* AlAuSe₂, two-dimensional crystal: GGA-PBE cell parameter a 3.918 Å, unit cell dimension b 4.507 Å, mean nearest-neighbor separation 2.448 Å, thickness between the outermost atoms 3.266 Å, shortest Au–neighbor distance in the first coordination shell 2.572 Å, longest Au–X distance (X = first-shell neighbor) 2.658 Å
* CaCo₁₀Ti (space group P6/mmm): GGA-PBE (remark: doubtful) cell parameter a 4.786 Å, unit-cell parameter c 7.971 Å, ρ 7.112 g/cm³, mean nearest-neighbor separation 2.465 Å
* NbO₈TaY₂ (space group P2), at 4 GPa: r²SCAN cell parameter a 5.086 Å, unit cell dimension b 5.380 Å, unit-cell parameter c 5.278 Å, ρ 6.702 g/cm³, mean nearest-neighbor separation 1.967 Å, shortest Nb–neighbor distance in the first coordination shell 1.850 Å
* SnGe5N8 (space group R-3m): GGA-PBE cell parameter a 5.967 Å, unit-cell parameter c 14.76 Å, ρ 6.502 g/cm³, mean nearest-neighbor separation 1.966 Å, shortest Ge–neighbor distance in the first coordination shell 1.913 Å, longest Ge–X distance (X = first-shell neighbor) 2.055 Å
* Sb2Se3 (space group Pnma), +1% uniaxial strain along [010]: PBE+D3(BJ) cell parameter a 11.64 Å, unit cell dimension b 4.027 Å, unit-cell parameter c 11.28 Å, ρ 6.032 g/cm³, mean nearest-neighbor separation 2.693 Å, shortest Se–neighbor distance in the first coordination shell 2.640 Å; vs experiment: Sb2Se3 (Pnma): a = 11.781, b = 3.977, c = 11.631 Å (powder X-ray diffraction, on the paper's own axes); unstrained Sb2Se3 (orthorhombic, Pnma): density = 5.8 g/cm³
* C15 Al₂Ca: r²SCAN cell parameter a 7.985 Å, ρ 2.454 g/cm³, mean nearest-neighbor separation 2.986 Å; vs experiment: a = 8.02 Å (C15 Laves), density = 2.405 g/cm³ (X-ray density)
* Mg3ZnO4 (space group Cmmm), -0.8% uniaxial strain along [010]: GGA-PBE cell parameter a 6.051 Å, unit cell dimension b 8.470 Å, unit-cell parameter c 3.030 Å, ρ 4.326 g/cm³, mean nearest-neighbor separation 2.111 Å, shortest Zn–neighbor distance in the first coordination shell 2.140 Å
* TiAsCl (space group P3m1), -0.5% biaxial strain in the (0001) plane: PBE+D3(BJ) cell parameter a 3.439 Å, unit-cell parameter c 5.928 Å, ρ 4.327 g/cm³, mean nearest-neighbor separation 2.497 Å, shortest As–neighbor distance in the first coordination shell 2.473 Å, longest As–X distance (X = first-shell neighbor) 2.473 Å
* GeSi (space group P3m1): GGA-PBEsol cell parameter a 3.914 Å, unit-cell parameter c 12.92 Å, ρ 3.903 g/cm³, mean nearest-neighbor separation 2.392 Å, shortest interatomic distance involving Si 2.363 Å
* Ge₂NiRu (space group Pmn2₁): GGA-PBE cell parameter a 3.187 Å, unit cell dimension b 5.648 Å, unit-cell parameter c 6.419 Å, ρ 8.767 g/cm³, mean nearest-neighbor separation 2.424 Å
* CNZr₃ (space group R3̄): GGA-PBEsol cell parameter a 5.652 Å, unit-cell parameter c 15.80 Å, ρ 6.834 g/cm³, mean nearest-neighbor separation 2.267 Å, shortest C–neighbor distance in the first coordination shell 2.275 Å, longest C–X distance (X = first-shell neighbor) 2.317 Å
* ZrNI (space group R-3m): PBE+D3(BJ) cell parameter a 3.707 Å, unit-cell parameter c 31.21 Å, ρ 6.227 g/cm³, mean nearest-neighbor separation 2.456 Å, shortest N–neighbor distance in the first coordination shell 2.150 Å, longest N–X distance (X = first-shell neighbor) 2.177 Å; vs experiment: a = 3.718, c = 31.381 Å (single crystal, single-crystal X-ray diffraction); ZrNI (FeOCl type, Pmmn): density = 5.31 g/cm³ (X-ray density, X-ray powder diffraction)